Simulation summary

According to DFT (r2SCAN), neutral interstitial indium in Ga$_3$InP$_3$As (space group P1) (relative to the pure elements, supercell of 32 atoms) has a defect formation energy of 4.68 eV.
At the rev-vdW-DF2 level, an isolated sheet of monoclinic WNbTe4 (space group #8) (4 layers) shows a work function of 5.07 eV.
At the EAM (force field) level, the Mg$_3$Ag (0001) surface (space group P6$_3$/mmc) (12.2 Å thick film) shows a surface energy of 0.51 J/m2.
At the DFT (PBE) level, PdPtSi (space group I-4m2) shows a lattice constant a of 4.054 Å and a lattice constant c of 5.731 Å.
At the DFT (PBEsol) level, neutral Al on the Cu site in tetragonal Al5CuMoW (space group #123) (32-atom cell) shows a mean outward shift of the defect site's first shell of neighbours of 0.019 Å and a largest shift of a host atom of 0.069 Å.
According to GLLB-SC, a 2D form of PtSnSe$_4$ has a hole mass (harmonic mean over directions) of 0.464 m_e.
At the DFT (r2SCAN) level, SiC3 (space group R3m) shows a theoretical smallest direct gap of 3.403 eV.
At the DFT (PBE) level, CuCo$_3$ (space group Pm-3m) shows a density of 8.921 g/cm³, a mean distance to the nearest neighbour of 2.510 Å, a lattice constant a of 3.550 Å, a mean distance from Cu to its 12 nearest neighbours of 2.510 Å and a mean distance from Co to its 12 nearest neighbours of 2.510 Å.
According to SCAN, a mercury-for-aluminum substitution (site 2 of 2) in D022 titanium trialuminide (1 out of 27) (remark: doubtful: it includes the strain energy of another functional's geometry) has a substitution energy of 0.58 eV.
At the TPSS level, the Cd$_3$S$_2$Se (010) surface (space group Imm2) (6.3 Å thick film) shows a theoretical smallest direct gap of 1.701 eV.
According to SCAN, Ta$_2$Se$_3$S$_2$ (space group C2/m) has a density of states within about 0.4 eV of the Fermi level of 0.228 states/eV per atom.
At the DFT (r2SCAN) level, the WHfO$_4$ (100) surface (space group Cmmm) (6.8 Å thick film) (remark: doubtful: it includes the strain energy of another functional's geometry) shows a surface energy of 0.82 J/m2.
According to DFT (PBE), the SnAg$_2$BaS$_4$ (001) surface (space group I222) (4.2 Å thick film) has an electron affinity of 3.83 eV.
At the DFT (PBEsol) level, NbTi$_2$N$_3$ (space group I4/mmm) shows a lattice constant a of 3.024 Å, a lattice constant c of 12.78 Å, a density of 6.551 g/cm³, a mean distance to the nearest neighbour of 2.094 Å and a shortest distance between two atoms of 2.072 Å.
According to DFT (PBEsol), Co$_4$Mo$_5$TiSi$_6$ (space group Amm2) has a density of states within about 0.4 eV of the Fermi level of 0.664 states/eV per atom.
According to DFT (PBEsol), the alpha-quartz germania (0001) surface (19.0 Å thick film) has a theoretical smallest direct gap of 3.507 eV. In experiments on bulk GeO2 (hexagonal, quartz type, P3121), the band gap is 6.6 eV.
According to DFT (LDA), Bi$_3$SbSe$_2$Te$_4$ (space group Pm) (remark: doubtful: it includes the strain energy of another functional's geometry) has an energy of formation of -0.22 eV/atom.
According to PET-OMAD-S (machine-learned potential), AgAu$_6$ (space group C2/m) has a volume of 16.9 Å³/atom.
At the PET-MAD-S 1.6 (machine-learned potential) level, the GeSiO$_4$ (100) surface (space group P2$_1$) (8.8 Å thick film) shows a surface energy of 1.36 J/m2.
According to DFT (r2SCAN), a neutral magnesium-on-zinc antisite (site 1 of 4) in Zn$_5$Mg$_3$O$_8$ (space group Cm) (32-atom supercell) has a mean outward shift of the defect site's first shell of neighbours of -0.011 Å and a largest shift of a host atom of 0.029 Å.
At the DFT (PBE) level, ZnCdMgO$_3$ (space group P3m1) shows a lattice constant a of 3.361 Å, a lattice constant c of 8.411 Å, a density of 5.047 g/cm³, a mean distance to the nearest neighbour of 2.019 Å and a shortest distance between two atoms of 1.968 Å.
At the DFT (PBE) level, W2CoB2 (space group Immm) shows a lattice constant a of 3.188 Å, a lattice constant b of 4.568 Å, a lattice constant c of 7.107 Å, a density of 14.39 g/cm³, a mean distance to the nearest neighbour of 2.103 Å and a mean distance from Co to its 4 nearest neighbours of 2.085 Å. In experiments on it, a = 3.177 Å (quoted experimental cell, on the paper's own axes).
At the DFT (PBEsol) level, the Cd$_3$Sc (0001) surface (space group P6$_3$/mmc) (4.8 Å thick film) shows a surface energy of 0.95 J/m2.
According to DFT (PBEsol), the NbTi$_2$Zr$_2$N$_5$ (100) surface (space group C2/m) (4.5 Å thick film) has a surface energy of 2.87 J/m2.